Compound, Symmetry, System, Theory, Mean atomic volume [A^3/atom], observed
Sr2ZrPbO6, "P4/mmm, No. 123", -, DFT-LDA, 14.3, -
rutile MgF2, -, "biaxial ε_∥ = -0.5%, (001) plane", PET-MAD-S 1.6+D3(BJ) (machine-learned potential), 10.6, unstrained MgF2 (P42/mnm): volume 10.87 Å³/atom (diffraction)
Li2Pd, "P6/mmm, No. 191", -, GGA-PBE, 14.2, volume 14.09 Å³/atom (diffraction)
Si3Ge2C3, "Cmm2, No. 35", "biaxial ε_∥ = -0.75%, (001) plane", GFN1-xTB (tight binding), 14.1, -